crystal & symmetry & system & lab value & functional & remark & result \\
\hline
CoNbO4 & C2/m & (110) surface, 3.6 Å film & - & DFT (PBEsol) & doubtful & computed smallest direct gap 0.557 eV \\
Cu & - & - & a = 3.6 Å (fcc, 298 K), density = 8.92 g/cm³ (annealed) & DFT (PBEsol) & - & lattice constant a 3.577 Å; density 9.219 g/cm³; mean distance to the nearest neighbour 2.530 Å; shortest distance between two atoms 2.530 Å \\
ε-In$_2$S$_3$ & - & (0001) surface plane, d$_{slab}$ = 6.0 Å & - & PET-MAD-S 1.6 (machine-learned potential) & - & surface energy 0.3 J/m2 \\
MgZn3O4 & R3m & (11-20) surface, 6.5 Å film & - & DFT (PBEsol) & - & ionization potential 5.8 eV \\
Hf3NbN4 & Pm-3m & S substituting for N (next to 6 Hf), 1 in 16 & - & DFT (PBE) & - & density of states within about 0.4 eV of the Fermi level 0.382 states/eV per atom \\
monoclinic ordered W$_{0.5}$Mo$_{0.5}$S$_{0.75}$Te$_{1.25}$ & Pm & neutral Te-on-W antisite ($\mathrm{Te_{W}}$) (next to 6 Te), 24-atom supercell, referenced to the pure elements & - & SevenNet-0 (machine-learned potential) & doubtful: it includes the strain energy of another functional's geometry & formation energy 1.6 eV \\
PbSnI6 & R3 & - & - & optB88-vdW & - & hole mass (harmonic mean over directions) 0.925 m_e \\
ZnO & - & (11$\bar{2}$0) surface plane, d$_{slab}$ = 8.2 Å & bulk ZnO (P63mc): band gap = 3.37 eV (powder, 10 K, photoluminescence) & HSE06@PBE & - & computed band gap 2.9 eV \\
NiAs-type ScTe & P6$_3$/mmc & Y on the Sc site ($\mathrm{Y_{Sc}}$), (0001)-oriented, in-plane biaxial strain of +1%, 1 of 18 sites doped & - & DFT (PBEsol) & - & substitution energy -0.2 eV \\
monoclinic MgCuClBr3 & No. 8 & freestanding sheet, 1 layer & - & r²SCAN+rVV10 & - & magnetic moment 0.2 μB/atom \\
trigonal ZrSe$_2$ & P$\bar{3}$m1 & In on the Zr site ($\mathrm{In_{Zr}}$), 25% In-doped, under +1% (0001) epitaxial strain & undoped ZrSe2 (P-3m1): optical gap = 1.2 eV (nominal composition, actually Se-deficient, optical measurements) & DFT (r2SCAN) & - & computed widest gap near the Fermi level 0.226 eV; computed gap between filled and empty levels 0.000 eV \\
wurtzite SnC & P6$_3$mc & - & - & DFT (PBEsol) & - & lattice constant a 3.553 Å; lattice constant c 5.818 Å; density 6.823 g/cm³; mean distance to the nearest neighbour 2.176 Å; shortest distance between two atoms other than H 2.176 Å \\
SnGeSiN4 & Cm & neutral Ge vacancy (6-fold site), 28-atom cell, from the pure elements & - & PET-OMat-S+D3(BJ) (machine-learned potential) & - & formation energy 6.3 eV \\
cubic BiPtY & F$\bar{4}$3m & neutral B interstitial ($\mathrm{B_{i}}$), 24-atom supercell, referenced to the pure elements & - & DFT (PBEsol) & - & formation energy 3.5 eV \\
orthorhombic Cd$_2$MgS$_3$ & Imm2 & - & - & HSE06@PBE & - & computed smallest direct gap 2.662 eV \\
skippenite (Bi$_2$Se$_2$Te) & - & freestanding sheet, 3 monolayers & - & PBE+D3(BJ) & - & ionization potential 5.4 eV \\
monoclinic Na$_2$GeO$_3$ & Cm & Al on the Ge site ($\mathrm{Al_{Ge}}$), 1-in-6 replacement & - & DFT (PBE) & - & net spin moment of the cell 1 μB; largest spin moment on one atom 0.399 μB \\
tetragonal SnRb$_2$Br$_5$Cl & I4mm & - & - & DFT (PBE) & doubtful & hole mass (harmonic mean over directions) 1.289 m_e \\
monoclinic ZnS & Cm & - & ZnS (phase not stated): band gap = 3.6 eV (bulk) & HSE06@PBE & - & computed widest gap near the Fermi level 3.448 eV; computed gap between filled and empty levels 3.448 eV \\
hexagonal AlGa$_2$As$_3$ & P6$_3$mc & In on the Ga site ($\mathrm{In_{Ga}}$) (site 2 of 2), 1-in-12 replacement & - & HSE06@PBE & - & computed widest gap near the Fermi level 1.411 eV; computed gap between filled and empty levels 1.411 eV \\
Sn4Ge8SeS3Te8 & P3m1 & - & - & PET-MAD-S 1.6 (machine-learned potential) & - & formation energy -0.2 eV/atom \\
monoclinic PbSi$_3$CGe$_3$ & Cm & - & - & DFT (LDA) & doubtful & density of states within about 0.2 eV of the Fermi level 0.055 states/eV per atom \\
orthorhombic Sn$_2$Pb$_3$Se$_2$Te$_3$ & Imm2 & (010) surface plane, d$_{slab}$ = 9.4 Å & - & hybrid DFT (HSE06) & - & computed band gap 0.8 eV \\
tetragonal GaNO$_4$ & I$\bar{4}$ & (100) surface plane, d$_{slab}$ = 4.5 Å & - & DFT (LDA) & - & ionization potential 8.1 eV \\
La3Sc & P63/mmc & (0001) surface, 5.7 Å film & - & DFT (LDA) & - & density of states within about 0.2 eV of the Fermi level 1.722 states/eV per atom \\
SrAl4 & I4/mmm & Cs substituting for Sr, 1 in 5 & - & DFT (PBEsol) & - & substitution energy 1.9 eV \\
r-BN & - & neutral vacant N site ($\mathrm{Vac_{N}}$), 32-atom cell, B-rich growth conditions & - & DFT (LDA) & doubtful: it includes the strain energy of another functional's geometry & formation energy 5.4 eV \\
Cu3AsS4 & Pmn21 & Mg substituting for Cu (site 1 of 2), 1 in 12 & - & DFT (PBE) & - & lattice constant a 7.556 Å; lattice constant b 6.515 Å; lattice constant c 6.233 Å; mean distance from the doped site to its 4 nearest neighbours 2.470 Å; change in volume per atom 2.539 % \\
TaNbAsP & Imm2 & - & - & PET-MAD-S 1.6 (machine-learned potential) & - & bulk modulus 163 GPa \\
tetragonal Sn$_2$Ag & I4/mmm & (110) surface plane, d$_{slab}$ = 6.8 Å & - & DFT (PBE) & - & surface energy 0.5 J/m2 \\
tetragonal MnRbSb & P4/nmm & neutral vacant Sb site ($\mathrm{Vac_{Sb}}$), -1.5% biaxial strain in the (001) plane of the ordered structure, 24-atom supercell & - & r²SCAN+rVV10 & - & computed widest gap near the Fermi level 0.301 eV; computed gap between filled and empty levels 0.000 eV \\
trigonal HgZn$_2$SeTe$_2$ & P3m1 & Mn on the Zn site ($\mathrm{Mn_{Zn}}$) (next to 3 Se and 1 Te), 1-in-8 replacement & - & DFT (PBEsol) & - & computed gap between filled and empty levels 0.000 eV \\